DFT results

GaAlPSb (space group Pmm2), (010) plane strained biaxially by +1%
functional: PBE0
remark: doubtful: the step to a band edge, which was taken from another method's bands, may not hold here
calculated band gap: 1.54 eV

Si₂CN₄ (space group Aea2), (001) plane strained biaxially by -2.4%
functional: GFN1-xTB (tight binding)
calculated band gap: 3.97 eV

3R-MoS₂
functional: HSE06@PBE
calculated band gap: 1.24 eV

AuAlHf₂O₆ (space group Pmm2), under 5 GPa pressure
functional: PBE
calculated band gap: 0.73 eV

rock-salt CrN (space group Fm-3m)
functional: WC+SOC
remark: not the ground state
calculated band gap: 0.00 eV

TaNb₃V₂N₆ (space group P3m1), (0001) plane strained biaxially by +1.5%
functional: SCAN
calculated band gap: 0.00 eV

HfZrS₂Se₂, two-dimensional (2D) nanosheet, biaxial in-plane strain ε = +1%
functional: HSE06@PBE
calculated band gap: 1.58 eV

FePd₃ (space group P4/mmm), lattice parameters set to FeCo₃ values
functional: revPBE
calculated band gap: 0.00 eV
lab value: unstrained FePd3 (Pm-3m): band gap = 0 eV (a metal, no gap)

BaSrZrPbO₆ (space group F-43m)
functional: PBEsol
calculated band gap: 2.59 eV

HfSn₃S₈, two-dimensional (2D) nanosheet, biaxial in-plane strain ε = +2%
functional: HSE06@PBE
calculated band gap: 1.80 eV

WSe2, sheet
functional: PBE0@PBE
calculated band gap: 2.92 eV

MgZn₃O₄ (space group P3m1), (0001) in-plane biaxial strain of +2%, no out-of-plane cell relaxation
functional: HSE06@PBE
calculated band gap: 2.90 eV
lab value: Mg0.25Zn0.75O (alloy, wurtzite, P63mc): band gap = 3.8 eV (film, 300 K, optical absorption)

WTeMo₂O₁₂ (space group P4), (100) plane strained biaxially by -1.5%
functional: B3LYP
calculated band gap: 2.25 eV

HfZr₂TiO₈ (space group P2), under 6 GPa pressure
functional: GLLB-SC
calculated band gap: 5.56 eV

YScO3 (space group R-3c)
functional: PBE
calculated band gap: 3.77 eV
lab value: YScO3 (phase not stated): band gap = 5.8 eV (film, co-sputtered on Ge)

InAl₃O₆ (space group Cm), (001) plane strained biaxially by +0.5%
functional: HSE06@PBE
calculated band gap: 4.77 eV